| crystal | space group | case | theory | result | experiment |
|---|---|---|---|---|---|
| ScFeGa5 | No. 123 | - | r2SCAN | bulk modulus 92 GPa | - |
| hcp Cd | No. 194 | - | r2SCAN+rVV10 | density 8.81 g/cm³; cohesive energy 1.33 eV per atom; D(EF) 0.214 per eV per atom | density = 8.65 g/cm³ (distorted hexagonal), cohesive energy = 1.17 eV per atom (hcp) |
| ScSi(001) | No. 141 | slab: large | r2SCAN | hydrogen adsorption energy calculated with the r²SCAN functional -0.30 eV; nitrogen adsorption energy calculated with the r²SCAN functional -1.27 eV; E_ads(H) − E_ads(N) (r2SCAN) 0.96 eV | - |
| Co3Ge | No. 221 | - | r2SCAN | average volume per atom 11.6 Å³/atom | - |
| CsSrRu2Rh2Ge2As2 | No. 115 | - | r2SCAN | ΔHf -0.68 eV per atom | - |
| NaCaSnSbO6 | No. 148 | - | r2SCAN | ΔHf -2.13 eV per atom | - |
| Sr29La2O32 | No. 65 | - | r2SCAN | density 5.03 g/cm³; cohesive energy 5.41 eV per atom | - |
| Ruddlesden–Popper Gd2Ti2O5S2 | - | - | r2SCAN | shear modulus μ 66 GPa; Young's modulus of elasticity 171 GPa | - |
| La4Re6O19 | I23 | - | r2SCAN+rVV10 | average volume per atom 12.6 Å³/atom | - |
| GaSiCN | No. 26 | - | r2SCAN | calculated band gap 3.21 eV | - |
| Ni3Sn2Sb | Immm | - | r2SCAN | ΔHf -0.18 eV per atom | - |
| Sc5Ru4Ga | No. 65 | - | r2SCAN | magnetic moment 0.00 Bohr magnetons per atom | - |
| RbF | No. 194 | - | r2SCAN | average volume per atom 27.3 Å³/atom | RbF (Fm-3m): volume = 22.43 Å³/atom (diffraction) |
| MgZn3(NH2)4F4 | No. 1 | - | HSE06 | calculated smallest direct band-gap energy Eg,dir 4.98 eV; density 2.51 g/cm³; formation energy with respect to competing phases 49 meV per atom | - |
| Lu2BiO2 | I4/mmm | - | r2SCAN+rVV10 | density 10.49 g/cm³; formation energy with respect to competing phases -59 meV per atom; cohesive energy 6.40 eV per atom; D(EF) 0.11 per eV per atom | - |
| Ba2NdAlO5 | P21 | - | r2SCAN+rVV10 | average volume per atom 16.5 Å³/atom | - |